Computed values

formula  space group  system  functional  remark  result  experimental value
triclinic Ge2O4S2Sn  P1, triclinic  -  r²SCAN  doubtful  energy relative to the composition-weighted average of SnGe2O6 and SnGe2S6 in their C2 forms 7.568 meV per atom  -
(100) tetragonal AgCuIn4 surface  I422, tetragonal  6.8 Å slab  MACE-MPA-0 (machine-learned potential)  -  surface energy γ 0.49 J m-2  -
epsilon-Cu3Sn  Pmmn  (100) surface, 6.4 Å film  LDA (VWN)  doubtful: it includes the strain energy of another functional's geometry  surface energy γ 1.29 J m-2  -
Ga2NP  P3m1  -  RPBE  -  computed HOMO-LUMO gap 0.000 eV  -
Pb3STe2  P-3m1  (10-10) surface, 3.9 Å film  GGA-PBE  -  electron affinity (EA) 4.09 eV  -
MgTa2O6  P42/mnm  (001) surface, 18.4 Å film  HSE06@PBE  -  computed min. direct gap 4.713 eV  MgTa2O6 (P42/mnm): optical gap = 4.28 eV (at an unstated temperature, from the absorption edge in transmission, on a single crystal)
tetragonal AuCo  P4/mmm, tetragonal  -  MACE-MPA-0 (machine-learned potential)  -  enthalpy of mixing ΔH_mix with respect to pure Fm-3m gold and Fm-3m cobalt 270.5 meV per atom  -
orthorhombic Cu2O8SSe  Amm2, orthorhombic  -  GGA-PBEsol  -  heat of formation -0.87 eV/atom  -
GeNi  -  slab cut parallel to the (001) plane, about 12 Å thick, with silicon in place of the outermost germanium  r²SCAN  -  work function 4.39 eV  -
alpha-cristobalite SiO2  P41212  (001) surface, 5.3 Å film  r²SCAN  -  electron affinity (EA) 4.40 eV  SiO2 (amorphous): electron affinity = 0.9 eV (298 K)
C14 Laves phase TiFe2  P63/mmc  -  GGA-PBE  -  density of states N(E) averaged over approximately EF ± 0.4 eV 1.252 states/eV per atom; spin polarization around the Fermi energy -10.28 %; maximum local spin moment 0.834 μB  ordered moment = 1.4 μB (for Fe, the largest, on the 6h site, at 4 K)
Ge3Si  P-4m2  (100) surface, 9.9 Å film, hydrogen-capped  HSE03  -  ionization energy 4.74 eV  -
(11-20) rhombohedral MgO3Pb surface  R3c, rhombohedral  10.8 Å slab  GGA-PBEsol  -  surface energy γ 1.22 J m-2  -
(001) rock salt NTi surface  Fm-3m, cubic  14.9 Å slab  GGA-PBEsol  doubtful: it includes the strain energy of another functional's geometry  surface energy γ 1.54 J m-2  -
CoO  -  slab cut parallel to the (001) plane, ~12 Å thick  rVV10+U  not the ground state  computed band gap 0.00 eV  -
trigonal Pt3S2Se4  P3m1, trigonal  neutral missing S atom (site 2 of 2), pure-element reservoirs, 36-atom supercell  MACE-MPA-0 (machine-learned potential)  doubtful: it includes the strain energy of another functional's geometry  energy of formation 1.23 eV  -
CrB-type BNi  -  Ag at the Ni position, substituted fraction x = 1/12  GGA-PBE  -  density of states N(E) averaged over approximately EF ± 0.4 eV 0.337 states/eV per atom  -
monoclinic B4NbTi3  Pm, monoclinic  (010) biaxial strain ε∥ = -2.4%, ordered-cell indexing  GGA-PBE  -  density of states N(E) averaged over approximately EF ± 0.4 eV 0.476 states/eV per atom  -
rhombohedral CGe3Ru4  R3, rhombohedral  neutral missing Ru atom (site 1 of 2), 32-site supercell  LDA  -  computed HOMO-LUMO gap 0.000 eV  -
orthorhombic AlB2Ga2N5  Imm2, orthorhombic  C at the N position (next to 2 B), substituted fraction x = 1/25  r²SCAN  -  net magnetic moment of the simulation cell (spin only) 1 μB; maximum local spin moment 0.299 μB  -
(100) tetragonal In surface  I4/mmm, tetragonal  6.7 Å slab  rev-vdW-DF2  -  work function 4.10 eV  In (I4/mmm): work function = 4.2 eV
hexagonal BNaPt3  P6/mmm, hexagonal  neutral missing B atom, pure-element reservoirs, 30-atom supercell  PET-OMat-S (machine-learned potential)  -  energy of formation 1.93 eV  -
rhombohedral Ge2Si3Sn5  R3m, rhombohedral  Tl at the Sn position (site 2 of 5), 6.67% Tl substitution  GGA-PBEsol  -  a 4.215 Å; length of lattice vector c 53.44 Å; average distance from the dopant site to its 4 nearest neighbors 2.715 Å; change in average atomic volume -0.079 %  -
(11-20) trigonal Co2Rh surface  P-3m1, trigonal  5.2 Å slab  PET-OMat-S (machine-learned potential)  -  surface energy γ 2.35 J m-2  -
(110) rock salt PbTe surface  Fm-3m, cubic  9.1 Å slab  GGA-PBEsol  -  mean NN distance 3.032 Å; geometric slab thickness excluding atomic radii 7.078 Å; closest atom–atom distance 3.025 Å  -
tetragonal N5Ti4Zr  I4/m, tetragonal  -  PET-OMAD-S (machine-learned potential)  without LO-TO splitting  top zone-centre optical mode 628 cm^-1  -
(100) tetragonal BaF4Sr surface  P4/nmm, tetragonal  6.3 Å slab  GGA-PBE  -  ionization energy 6.09 eV  -
In2BPSb2  P3m1  (11-20) surface, 4.2 Å film  GGA-PBE  -  ionization energy 5.01 eV  -
monoclinic MoSeTe  C2/m, monoclinic  ultrathin sheet, layer count 1  GLLB-SC  -  computed band gap 1.77 eV  -
Sr4AlGa3Si4H4  P3m1  -  revPBE  doubtful: it includes the strain energy of another functional's geometry  energy relative to the composition-weighted average of SrAlSiH and SrGaSiH in their P3m1 forms 0.734 meV per atom  -
(11-20) rhombohedral Al2GaIn2P5 surface  R3m, rhombohedral  6.0 Å slab  GGA-PBEsol  doubtful: it includes the strain energy of another functional's geometry  surface energy γ 0.84 J m-2  -
(110) chalcopyrite AgGaSe2 surface  -  6.3 Å slab  LDA  -  electron affinity (EA) 4.55 eV  -